Calculated properties

Mg₄GaNbO₈ [F-43m, #216] / DFT-PBEsol (remark: doubtful) / average electron effective mass 2.82 m0
SrMgPd6 [P4/mmm] / DFT-r2SCAN / mean atomic volume 16.9 Å³/atom
Na₂Li₂TiO₄ [C2/m, #12] / DFT-PBEsol / lowest zone-center optical phonon frequency (negative if imaginary) -129.0 1/cm / ⟨ε∞⟩ 3.732 / directionally averaged long-wavelength refractive index 1.932
ordered Cs₀.₅K₀.₅O [C2/c, #15] / DFT-r2SCAN / lattice parameter along the a axis 7.218 Å / unit-cell parameter b 7.383 Å / unit-cell edge length c 6.942 Å / density ρ 3.716 g/cm3 / average nearest-neighbour interatomic distance 2.117 Å / lattice parameter β (conventional cell) 99.77 degrees
CdPbSn₂S₃Se [Pm, #6] / MN15 / theoretical band-gap energy 1.55 eV
half-Heusler NaCdAs / PET-MAD-S 1.6 (machine-learned potential) / mean atomic volume 23.2 Å³/atom; vs measured: NaCdAs (Pnma): volume = 22.71 Å³/atom (diffraction)
Ca2In2O5 [I-42m] / MACE-MPA-0 (machine-learned potential) / E_f -2.21 eV/atom
stannite Cu₂CdSnS₄ / DFT-PBEsol / lowest zone-center optical phonon frequency (negative if imaginary) 59.64 1/cm